Hg2Al3GaSe4 [Cm] / PBEsol / formation energy -0.5 eV per atom
Ag₃AuGeSb₃ [P4/mmm, tetragonal] / PET-OMat-S (machine-learned potential) / highest zone-centre vibration of the computed cell 139.4 cm⁻¹
reidite (ZrSiO₄) [I4₁/a, tetragonal] / TASK / theoretical widest gap near the Fermi level 5.502 eV / theoretical gap between filled and empty levels 5.502 eV; vs measured: ZrSiO4 (I41/amd): band gap = 7.1 eV (estimate from synchrotron-excited luminescence spectra)
Ag₄Al₃ [I4/mmm, tetragonal] / r²SCAN / volume 16 Å³ per atom
NbZn₂Al [P4/mmm, tetragonal], neutral niobium vacancy, 32-atom cell, from the pure elements / r²SCAN / formation energy 1.8 eV
Pt₂Sn₃ (101̄1) surface [R3̄c, rhombohedral], 8.3 Å film / PET-OMat-S (machine-learned potential) / surface energy 0.8 J/m²
CaMg5As4 [P-3m1], In substituting for Mg (site 1 of 3), 1 in 35 / r²SCAN / theoretical widest gap near the Fermi level 0.655 eV / theoretical gap between filled and empty levels 0.053 eV
K₂Zn₃O₄ [C2/c, monoclinic], sulfur at the oxygen position (site 1 of 2), 1 in 16 / optPBE-vdW (remark: doubtful: it includes the strain energy of another functional's geometry) / substitution energy 1.3 eV